Calculated properties

SiAs2, neutral Si vacancy (site 1 of 2) in a sheet, 48-atom cell by HISS -> calculated widest band gap in the vicinity of the Fermi level 0.896 eV, calculated E_gap (HOMO-LUMO) 0.750 eV
IrRhCuSi (No. 216), neutral Cu vacancy (V_Cu), 32-atom cell by r2SCAN -> average outward displacement of the defect's nearest neighbors -0.038 angstrom, greatest distance moved by any host atom 0.060 angstrom
Zn₄TeS₃ (No. 215) by Stillinger-Weber (force field) -> volume per atom 22.1 A^3/atom
SrPb3S4 (Cmmm), Cl substituting for S (next to 5 Pb and 1 Sr), 1 in 16 by r2SCAN+rVV10 (remark: doubtful) -> energy of substitution 0.06 eV
Hf₃NbAl₂C₂ (No. 156), neutral antisite C on the Al sublattice (C_Al) (next to 6 Al and 6 Hf), 32-atom cell by r2SCAN -> average outward displacement of the defect's nearest neighbors -0.017 angstrom, greatest distance moved by any host atom 0.257 angstrom
Cd₂HgS₂Te (No. 44) by HSE06 -> volume per atom 28.5 A^3/atom
BaCo₂Si₂ (No. 139), Ga substitutional on Si (Ga_Si), 1 in 10 by PET-OMat-S (machine-learned potential) -> energy of substitution 0.68 eV
Ta3B2 (P4/mbm) by r2SCAN -> density of states N(E) averaged over approximately EF ± 0.4 eV 0.259 states/eV per atom
SiGe(010) (No. 8), 7.9 Å film, hydrogen-capped by HSE06@PBE -> calculated smallest valence-to-conduction band gap at the same k-point 1.825 eV
Y₂H₂ClI₃ (No. 156), neutral antisite I on the Cl sublattice (I_Cl), 32-atom cell, from the pure elements by rVV10 -> defect formation energy 0.99 eV
Mg₄In₂N(110) (No. 141), 7.7 Å film by SCAN+rVV10 -> vacuum work function 3.76 eV
wurtzite GaP(112̄0) (No. 186), 7.7 Å film by rVV10 -> calculated E_gap 1.70 eV [experiment: GaP (P63mc): band gap = 2.19 eV (nanostructure, film, 10 K, photoluminescence excitation)]
Mg₅VO₆(010) (No. 12), 13.4 Å film by r2SCAN -> largest atomic spin magnetic moment 2.373 μB
ScRu₃Sn₂(101̄0) (No. 164), 11.7 Å film by BLYP -> calculated E_gap 0.00 eV
Ti2Rh (I4/mmm), Sb substituting for Ti, 10% Sb by PBEsol -> density of states N(E) averaged over approximately EF ± 0.4 eV 0.695 states/eV per atom
MgPtCu4 (F-43m), Ag substituting for Mg, 1 in 4 by PBEsol -> density of states N(E) averaged over approximately EF ± 0.4 eV 0.357 states/eV per atom